First-principles data

| formula | space group | case | expt. | method | V/N [Å^3/atom] |
|---|---|---|---|---|---|
| Sr2AsBr | C2/m | - | - | optB88-vdW | 33 |
| SrTiO<sub>3</sub> | Imma | - | SrTiO3 (Pm-3m): volume = 11.85 Å³/atom (diffraction) | r²SCAN+rVV10 | 12 |
| ZrIr<sub>2</sub>In | Pmmm | - | - | LDA | 17 |
| L10 FePt | P4/mmm | +1% uniaxial strain along [100] | unstrained FePt (P4/mmm): volume = 13.80 Å³/atom (diffraction) | HSE12s | 15 |